DFT results

Calculations on a (11-20)-oriented rhombohedral ZnAlPS surface (R3m, no. 160) (13.4 Å slab) with HSE06 yield a calculated band gap E$_{g}$ of 2.61 eV.
With r2SCAN, we obtain for monoclinic rubidium mercury oxide Rb$_{4}$Hg$_{2}$O (C2/m, no. 12) a calculated band gap E$_{g}$ of 0.00 eV.
Calculations on a (100)-oriented tetragonal Zn$_{5}$SSe$_{2}$Te$_{2}$ surface (I-4m2, no. 119) (8.2 Å slab) with r2SCAN yield a calculated band gap E$_{g}$ of 2.00 eV.
As measured, bulk Ni2Si (Pnma) has a band gap of 0 eV (metallic, no gap). With r2SCAN+rVV10, we obtain for the (10-10) surface plane of hexagonal Ni$_{2}$Si (dinickel silicide) (P-62m, no. 189) (11.1 Å slab) a calculated band gap E$_{g}$ of 0.00 eV.
Calculations on the (110) surface plane of triclinic CuV$_{2}$O$_{6}$ (copper metavanadate) (P-1, no. 2) (12.8 Å slab) with HSE06 yield a calculated band gap E$_{g}$ of 3.09 eV.
With HSE06, we obtain for a (110)-oriented monoclinic calcium gallium silicide Ca$_{8}$Ga$_{2}$Si surface (C2/m, no. 12) (9.9 Å slab) a calculated band gap E$_{g}$ of 0.00 eV.
Calculations on a sheet of In8TeS2Se5 (Pm) (1 layer) with HISS yield a calculated band gap E$_{g}$ of 2.62 eV.
Calculations on a (010)-oriented orthorhombic cadmium mercury oxide Cd$_{2}$HgO$_{3}$ surface (Imm2, no. 44) (16.2 Å slab) with r2SCAN yield a calculated band gap E$_{g}$ of 0.15 eV.
Calculations on a (010)-oriented orthorhombic lanthanum tungsten nitride La$_{2}$WN$_{4}$ surface (Fddd, no. 70) (13.3 Å slab) with HISS yield a calculated band gap E$_{g}$ of 2.48 eV.
Calculations on a (010)-oriented monoclinic lanthanum platinum germanide La$_{3}$Pt$_{4}$Ge$_{2}$ surface (C2/m, no. 12) (6.5 Å slab) with HSE06 yield a calculated band gap E$_{g}$ of 0.00 eV.
With HSEsol, we obtain for monoclinic Sn$_{2}$SiGeO$_{8}$ (C2, no. 5) a calculated band gap E$_{g}$ of 4.36 eV.
Calculations on a (010)-oriented monoclinic hafnium niobium tungsten carbide Hf$_{2}$NbWC$_{4}$ surface (C2/m, no. 12) (6.3 Å slab) with TASK yield a calculated band gap E$_{g}$ of 0.00 eV.
With HSE06, we obtain for monoclinic Cd$_{3}$MgS$_{2}$Se$_{2}$ (C2/m, no. 12) a calculated band gap E$_{g}$ of 1.18 eV.
With LDA, we obtain for tetragonal Ti-W-Rh compound Ti$_{3}$W$_{2}$Rh (P4/mmm, no. 123) a calculated band gap E$_{g}$ of 0.00 eV.
With HISS, we obtain for a thin film exposing the (11-20) face of Ir-Co-Ni compound IrCo$_{2}$Ni (about 8 Å thick, with platinum in place of the outermost cobalt) a calculated band gap E$_{g}$ of 0.00 eV.
With PBEsol, we obtain for a (100)-oriented tetragonal Ce-Pd-Pb compound Ce$_{2}$Pd$_{2}$Pb surface (P4/mbm, no. 127) (3.9 Å slab) a calculated band gap E$_{g}$ of 0.00 eV.
In experiments on bulk AgF (phase not stated), the band gap is 2.8 eV (single crystal, indirect). Calculations on the (10-10) surface of AgF (P63/mmc) (5.3 Å film) with HSE12 (remark: doubtful: the cell's symmetry or starting geometry may have kept it from a lower structure) yield a calculated band gap E$_{g}$ of 1.90 eV.
Calculations on a (100)-oriented tetragonal LaNiSiN surface (P4/nmm, no. 129) (3.8 Å slab) with r2SCAN+rVV10 yield a calculated band gap E$_{g}$ of 0.00 eV.
Calculations on orthorhombic Zn$_{2}$SnSiN$_{4}$ (Pmn2$_{1}$, no. 31) with HSE06 yield a calculated band gap E$_{g}$ of 2.59 eV.
Calculations on a thin film exposing the (100) face of strontium indium oxide Sr$_{2}$In$_{2}$O$_{5}$ (thickness: approx. 14 Å, indexing: ordered cell) with HSE06 yield a calculated band gap E$_{g}$ of 2.62 eV.
Calculations on a (11-20)-oriented trigonal lithium radium iron fluoride LiRaFeF$_{6}$ surface (P312, no. 149) (8.0 Å slab) with HISS yield a calculated band gap E$_{g}$ of 5.93 eV.
With r2SCAN, we obtain for a (010)-oriented monoclinic barium platinum sulfide Ba$_{6}$PtS$_{5}$ surface (C2/m, no. 12) (13.4 Å slab) a calculated band gap E$_{g}$ of 2.22 eV.
Calculations on an ultrathin sheet of tetragonal PbFI (P4/nmm, no. 129) (2 ML) with r2SCAN+rVV10 yield a calculated band gap E$_{g}$ of 2.45 eV.
Calculations on tetragonal Sr-La-Li-Mg compound SrLa$_{3}$LiMg (I4/mmm, no. 139) with r2SCAN yield a calculated band gap E$_{g}$ of 0.00 eV.
With PBEsol, we obtain for a (100)-oriented orthorhombic TlSbO$_{4}$ surface (Cmmm, no. 65) (10.3 Å slab) a calculated band gap E$_{g}$ of 0.00 eV.
Calculations on monoclinic Bi$_{2}$Sb$_{2}$Ga$_{2}$Te$_{9}$ (C2/m, no. 12) with rVV10 yield a calculated band gap E$_{g}$ of 0.00 eV.
Experimentally, GaS (β) has a band gap of 2.5 eV (indirect). With MS1, we obtain for monoclinic GaS (gallium(II) sulfide) (C2/m, no. 12) a calculated band gap E$_{g}$ of 2.31 eV.
When bulk TeO3 (VF3-type rhombohedral (phase I, beta-TeO3), R-3c) is measured, the band gap is 3.25 eV (powder). With GW (G0W0 from PBEsol), we obtain for an ultrathin sheet of monoclinic TeO$_{3}$ (tellurium trioxide) (C2/m, no. 12) (1-layer) a calculated band gap E$_{g}$ of 6.16 eV.
In experiments on In0.5Ga0.5Sb (alloy, F-43m), the band gap is 0.34 eV. Calculations on orthorhombic ordered In$_{0.5}$Ga$_{0.5}$Sb (Pmc2$_{1}$, no. 26) with HISS yield a calculated band gap E$_{g}$ of 0.64 eV.
Calculations on the (010) surface of K2HgTe2 (C2/m) (3.5 Å film) with HISS yield a calculated band gap E$_{g}$ of 2.89 eV.
With r2SCAN, we obtain for Pb3CdS4 (Pm-3m) a calculated band gap E$_{g}$ of 0.00 eV.
With PBEsol, we obtain for the (101) surface plane of tetragonal CuSO$_{4}$ (copper sulfate) (P-42c, no. 112) (7.9 Å slab) (remark: doubtful) a calculated band gap E$_{g}$ of 0.47 eV.